Simulation summary

formula; space group; system; theory; remark; result; experiment
AgAl₄Ni₃; P4/mmm; cobalt replacing nickel (Co_Ni) (site 1 of 2), 1 out of 12; r2SCAN+rVV10; doubtful: it includes the strain energy of another functional's geometry; substitutional energy 0.43 eV; -
MgRh₆Si₄; P6̄m2; -; HSE; -; density of states within about 0.4 eV of the Fermi energy 0.266 states/eV per atom; -
CoPd₃; P4/mmm; -; GGA-PBEsol; -; "density of states within about 0.2 eV of the Fermi energy 1.027 states/eV per atom; Fermi velocity averaged over the Fermi surface 3.548 10⁵ m/s; spin polarization P close to the Fermi level -53.69 %; maximum local spin moment 2.060 μ_B"; CoPd3 (alloy, Fm-3m): ordered moment 2 μB (for Co, neutron diffuse scattering)
Al₄CoGe₂Y₂; I4/mmm; -; N12; -; cell volume per atom 17.7 Å³ per atom; -
ZrTaW2C4; P21/m; (010) surface, 6.2 Å film; PET-OMAD-S (machine-learned potential); -; specific surface energy 3.01 J/m²; -
Bi₃CoMn₂S₆; C2/m; -; HSE; doubtful; formation energy referenced to the R3̄m phases of MnBiS₂ and CoBiS₂ 15.90 meV/atom; -
CuMg₄Pt; I422; (100) surface, film thickness 12.8 Å; GGA-PBEsol; doubtful; density of states within about 0.2 eV of the Fermi energy 0.349 states/eV per atom; -
hexagonal O₈U₃; -; -; GGA-PBEsol; -; "lattice constant a 6.760 angstrom; length of lattice vector c 4.125 angstrom; density ρ 8.567 g cm⁻³; average nearest-neighbor distance ⟨d_NN⟩ 2.105 angstrom; shortest nearest-neighbor distance 2.063 angstrom"; O8U3 (pitchblende): density 8300 kg/m³ (298 K)
CuGe₆Y₂; Amm2; (010) surface, film thickness 4.0 Å; GGA-PBEsol; -; "average nearest-neighbor distance ⟨d_NN⟩ 2.547 angstrom; distance between the top and bottom atomic planes of the slab 3.527 angstrom; shortest nearest-neighbor distance 2.375 angstrom"; -
Bi₂PtSe; R3̄m; neutral selenium vacancy (V_Se), supercell of 28 atoms; r²SCAN; -; "mean outward relaxation of the nearest neighbours around the defect 0.056 angstrom; greatest distance moved by any host atom 0.082 angstrom"; -
β-O₄SiSr₂; -; -; GGA-PBEsol; -; ΔE_f -3.12 eV atom⁻¹; formation enthalpy -2329 kJ/mol (monoclinic)
PSZr; C2/m; tellurium replacing sulfur (Te_S), 1 out of 10; r²SCAN; -; density of states within about 0.4 eV of the Fermi energy 0.183 states/eV per atom; -
CaCoRuSi₂; I4̄m2; (100) surface, film thickness 8.0 Å; MS-B86bl; -; density of states within about 0.2 eV of the Fermi energy 0.579 states/eV per atom; -
CoSc₂Si₂; P4/mbm; (100) surface, film thickness 6.1 Å; MACE-MPA-0 (machine-learned potential); -; specific surface energy 1.62 J/m²; -
MgNiGa; P-62m; -; r²SCAN; -; ΔE_f -0.27 eV atom⁻¹; -
1T-Se₂Ti; P3̄m1; oxygen replacing selenium (O_Se), 1 out of 18; r2SCAN+rVV10; doubtful: the average over energy may be far from the value at the Fermi level itself, and can even change the other way; density of states within about 0.4 eV of the Fermi energy 0.257 states/eV per atom; -